[PBEsol] rhombohedral AlGaIn2P4 (R3m, #160) (remark: doubtful): average ε_∞ = 10.34, polarization-averaged long-wavelength refractive index = 3.215
[sX-LDA] monoclinic NbS4Sc (P2/c, #13): calculated E_gap = 0.81 eV
[PBEsol] tetragonal Al4AsNP2 (P-4m2, #115): cell volume per atom = 17.8 Å³/atom
[PET-OMAD-S (machine-learned potential)] rhombohedral AlIn2N5Sc2 (R-3m, #166): cell volume per atom = 11.1 Å³/atom
[MS1] trigonal BePb2SSe2 (P-3m1, #164): electronic density of states near the Fermi level (within about 0.2 eV) = 0.053 states/eV per atom
[r²SCAN+D3(BJ)-ATM] Pd5SnSe2 (I4/mmm), +3% biaxial strain in the (001) plane: electronic density of states near the Fermi level (within about 0.2 eV) = 0.502 states/eV per atom, average in-plane stress (tensile positive) = 2.519 GPa
[SCAN] B5N4Sb (I-4m2): electronic density of states near the Fermi level (within about 0.2 eV) = 0.113 states/eV per atom
[PBEsol] NbRh3 (Pm-3m): lowest zone-center optical phonon frequency (negative if imaginary) = 155.0 cm-1
[PBEsol] orthorhombic Ag2CaSn2 (Fmmm, #69): cell volume per atom = 23.8 Å³/atom
[PBEsol] tetragonal CaN2Si (I-42d, #122): m_h* (harmonic average over directions) = 1.272 m_e, Hill-averaged shear modulus G_H = 78.10 GPa, Young's modulus (Voigt–Reuss–Hill average) = 198.2 GPa, c11 = 346.8 GPa, c12 = 72.28 GPa
[r²SCAN+rVV10] SrMgZrPt2 (I-4m2): calculated E_gap = 0.00 eV
[r²SCAN+D3(BJ)] Y2ZrScP2 (Immm), +1.6% biaxial strain in the (001) plane: electronic density of states near the Fermi level (within about 0.2 eV) = 1.073 states/eV per atom, strain energy E_s = 5.552 meV/atom, average in-plane stress (tensile positive) = 2.645 GPa
[PBEsol] TaRh2In (Fm-3m): lowest zone-center optical phonon frequency (negative if imaginary) = 81.79 cm-1
[vdW-DF2] Sn3Ge6Si (R3m): calculated E_gap = 0.00 eV
[LDA] cubic Rb3S4W (I-43m, #217): cell volume per atom = 28.9 Å³/atom
[SevenNet-0 (machine-learned potential)] CsLaTl2I6 (R3): enthalpy of formation = -1.36 eV per atom
[optB88-vdW] rhombohedral GeLa2Rh3 (R-3m, #166), biaxially strained by -1.5% in the (0001) plane: electronic density of states near the Fermi level (within about 0.2 eV) = 0.535 states/eV per atom
[PBEsol] hexagonal Ag2Ti (P6/mmm, #191): cell volume per atom = 16.5 Å³/atom
[r²SCAN+SOC] triclinic PS2Se2Tl (P1, #1) (remark: doubtful): m_h* (harmonic average over directions) = 0.690 m_e
[HSE06+BSE] rhombohedral BaO3Ti: binding energy of the first direct exciton = 0.529 eV, spectral position of the lowest-energy bright exciton = 3.894 eV, index of refraction n at a wavelength of 589 nm accounting for electron-hole attraction = 2.398 [observed: BaO3Ti (perovskite): refractive index = 2.4 (single crystal, n0)]
[HISS] monoclinic Ag2CrInO4 (C2/m, #12) (remark: not the ground state): max. atomic spin moment m_s = 2.681 μ_B
[LDA] orthorhombic Cu3GeLa4 (Pmm2, #25): electronic density of states near the Fermi level (within about 0.2 eV) = 1.110 states/eV per atom
[SevenNet-l3i5 (machine-learned potential)] trigonal HgMg3S2Te2 (P3m1, #156) (remark: without LO-TO splitting): highest-frequency Γ mode without LO–TO splitting = 331 cm-1
[DSH] orthorhombic InS (Pnnm): calculated E_gap = 1.78 eV [observed: band gap = 1.9 eV (single crystal, 300 K, optical measurements)]
[HSE06+D3] rhombohedral PS3Zn (R-3, #148): a-axis length = 5.942 angstrom, lattice constant c = 19.69 angstrom, crystallographic density D_x = 3.187 g/cc, average nearest-neighbor distance = 2.124 angstrom, mean shortest distance from S to any other atom = 2.017 angstrom [observed: PS3Zn (monoclinic, C2/m): density = 3.18 g/cm³]
[r2SCAN] AgCuZnSiTe4 (I-4): lowest zone-center optical phonon frequency (negative if imaginary) = 43.54 cm-1
[LDA] rhombohedral Al7As2P3Sb2 (R3m, #160): calculated E_gap = 0.17 eV
[HSE06] chalcopyrite CuInTe2 (remark: doubtful: it includes the strain energy of another functional's geometry): enthalpy of formation = -0.43 eV per atom [observed: formation enthalpy = -107.1 kJ/mol]
[rVV10] cubic Ir4MgY (F-43m, #216): cell volume per atom = 18.0 Å³/atom
[PET-OMat-S+D3(BJ) (machine-learned potential)] 1T-HfSe2 (P-3m1), -3.6% biaxial strain in the (0001) plane: cell volume per atom = 23.0 Å³/atom
[r2SCAN] trigonal Al3Ru2 (P-3m1, #164) (remark: without LO-TO splitting): highest-frequency Γ mode without LO–TO splitting = 371 cm-1
[PBEsol] tetragonal AuGaS4Sn (I-4, #82), with the lattice vectors of AgGaSnS4: lowest zone-center optical phonon frequency (negative if imaginary) = 24.34 cm-1